Formula; Space group; System; Functional; Remark; Volume [Å³/atom]; measured
C2Ge2Si3Sn; Pm; -; DFT-r2SCAN; -; 16; -
GeN2OSi; P2_1; -1.2% (001) biaxial strain; DFT-PBE; -; 13; -
PtHgIn; P3m1; -3.6% biaxial strain in the (0001) plane; CHGNet 0.3.0 (machine-learned potential); -; 22; -
InGaO3; Cm; +2% uniaxial strain along [001]; MACE-MPA-0 (machine-learned potential); -; 12; unstrained InGaO3 (P63/mmc): volume 11.42 Å³/atom (diffraction)
Al5Cr; R-3c; -; PET-OMat-S (machine-learned potential); -; 15; -
ZrTiO4; P21/m; at 10 GPa; DFT-PBE; -; 10; -
Cd2Hg2S2SeTe; Pm; +2.4% [001] uniaxial strain; MACE-MPA-0+D3(BJ) (machine-learned potential); -; 29; -
rutile-type ZrO2; P42/mnm; -; SevenNet-0 (machine-learned potential); -; 13; ZrO2 (P21/c): volume 11.74 Å³/atom (diffraction)
Ag5Cd4Mg; P4/mmm; -2% (110) biaxial strain; DFT-PBEsol; -; 18; -
N6Ta3Ti2W; P3; +1.2% (0001) biaxial strain; DFT (LDA); -; 11; -
Sb2Ta3; R-3m; -; MACE-MPA-0 (machine-learned potential); -; 21; -
N5Nb2Ti2V; I4mm; -; PET-OMat-S (machine-learned potential); -; 10; -
GeSi2; Imm2; -; PET-MAD-S 1.6 (machine-learned potential); -; 21; -
TlInSeTe; Ima2; +2% biaxial strain in the (010) plane; DFT-PBE; -; 33; -
AlLaSi; I4_1md; -; PET-MAD-S 1.6 (machine-learned potential); -; 23; -
Zr3Si3P8; P-6; at 10 GPa; DFT-PBEsol; -; 17; -
AlBNSb; P-6m2; -; r²SCAN+D3(BJ)-ATM; doubtful: it relaxed to a cell whose proportions differ from the given one's by over 8%; 17; -
ClHNa2; R-3m; -1.6% (0001) biaxial strain; DFT-PBEsol; -; 18; -
Ag3Co; Pmm2; -1.5% [100] uniaxial strain; EAM (force field); -; 16; -
Al2InN3; I-4m2; -; DFT-PBEsol; -; 12; -
AlAsBN; P-6m2; -; PBE+D3(BJ); -; 15; -
In6TeO12; R-3; -; DFT-PBEsol; -; 12; -
O4Sn3Zn; P4/mmm; -; DFT-PBE; -; 18; -
LiMgP; P4/nmm; -; DFT-PBEsol; -; 16; -